We ran HSE06 on Cs₂LiScCl₆ (space group R3̄m, No. 166) and found that its computed band-gap energy is 5.4 eV. We ran PBEsol on Ba₂Cu₂CS (space group P6̄m2, No. 187) and found that its computed band-gap energy is 0.0 eV. Experiment gives unstrained ZrSSe (alloy, P-3m1) a band gap of 1.32 eV (optical absorption). We ran LDA on ZrSSe (space group C2/m, No. 12) (uniaxially strained by +1.5% along [010], zero transverse strain) and found that its computed band-gap energy is 0.3 eV. We ran PBEsol on AgPd2Sn (space group F-43m) (on the lattice of AgCu2Sn) and found that its computed band-gap energy is 0.0 eV.